compound; space group; system; method; volume [Å³/atom]; measured
CuAl2-type Zr2Ni; -; -; DFT (PBE); 18.4; volume 18.32 Å³/atom (diffraction)
tetragonal WSi2; -; -0.5% equibiaxial strain in (001); PET-OMat-S (machine-learned potential); 13.6; unstrained WSi2 (I4/mmm): volume 13.48 Å³/atom (diffraction)
NiRu; R-3m; +3.6% equibiaxial strain in (0001); CHGNet 0.3.0 (machine-learned potential); 13.1; -
Zr10SiAsSb6; P-31m; -1% uniaxial strain along [0001]; SevenNet-0 (machine-learned potential); 21.3; -